## U$_2$Hf [P6/mmm, #191]
LDA+SOC results
calculated E$_{gap}$: 0.00 eV

## ScGa$_2$BN$_4$ [R3m, #160]
CAM-B3LYP results
calculated E$_{gap}$: 6.92 eV

## Ag3AsO3 [R3c], +0.75% biaxial strain in the (0001) plane
HSE results
calculated E$_{gap}$: 2.91 eV

## Mo$_3$C [Pnma, #62]
LDA results
calculated E$_{gap}$: 0.00 eV

## W$_3$MoO$_{12}$ [I4mm, #107], -1% biaxial strain in the (110) plane
evGW0@PBEsol results
calculated E$_{gap}$: 1.37 eV

## Co$_3$CuAl$_4$ [P4/mmm, #123]
PBEsol+DMFT results
calculated E$_{gap}$: 0.00 eV

## C$_2$N$_2$S$_2$Se [Pnma, #62], +1.2% biaxial strain in the (001) plane
HISS results
calculated E$_{gap}$: 3.72 eV

## ilmenite LiNbO$_3$
HSE results
calculated E$_{gap}$: 5.61 eV
expt.: LiNbO3 (R3c): optical gap 3.83 eV (optical absorption)

## Ta$_5$W$_4$Mo [P4/mmm, #123], -1.5% uniaxial strain along [110]
optB88-vdW results
calculated E$_{gap}$: 0.00 eV

## Ba$_4$PBiO [I4mm, #107]
r²SCAN results
calculated E$_{gap}$: 0.90 eV

## GaAl2B2P4N [Imm2]
r²SCAN results
calculated E$_{gap}$: 0.68 eV

## PtAu$_3$Pd$_3$Al [C2/c, #15]
HSE results
calculated E$_{gap}$: 0.00 eV

## Sr3C [Cmme], on the lattice of Ba3C
rev-vdW-DF2 results
calculated E$_{gap}$: 0.00 eV

## Sn$_4$CGe$_3$ [P3m1, #156], +5.4% shear strain between [0001] and [1-100]
HSE results
calculated E$_{gap}$: 0.00 eV

## In$_2$Al$_2$SbAs$_3$ [Cmmm, #65]
WC results
calculated E$_{gap}$: 0.00 eV

## monoclinic ordered Hg₀.₂₅Zn₀.₇₅Se₀.₁₂₅S₀.₁₂₅Te₀.₇₅ [Cm]
evGW0@r2SCAN results
calculated E$_{gap}$: 1.13 eV

## Sc$_2$Re$_2$BC$_2$ [P1, #1]
r²SCAN results
calculated E$_{gap}$: 0.00 eV

## CuIrNiAl [Pmmm, #47]
r²SCAN results
calculated E$_{gap}$: 0.00 eV

## FeCo$_2$B [Pnma, #62]
r²SCAN results
calculated E$_{gap}$: 0.00 eV

## TlH$_2$N [P2$_1$/m, #11], +1% biaxial strain in the (001) plane
HSE results
remark: doubtful: a label or description may not fit the structure that was computed
calculated E$_{gap}$: 1.39 eV

## Cd$_2$SeTe [P3m1, #156], +1.5% shear strain between [0001] and [11-20]
HSE results
calculated E$_{gap}$: 1.04 eV

## LaFeSnN [P4/nmm, #129], no spin
r²SCAN results
calculated E$_{gap}$: 0.00 eV

## TlGaF$_6$ [R$\bar{3}$, #148], -1.5% biaxial strain in the (0001) plane
revM06 results
calculated E$_{gap}$: 7.32 eV

## Ta$_4$V$_2$Ge$_5$ [Ibam, #72]
HSE results
calculated E$_{gap}$: 0.00 eV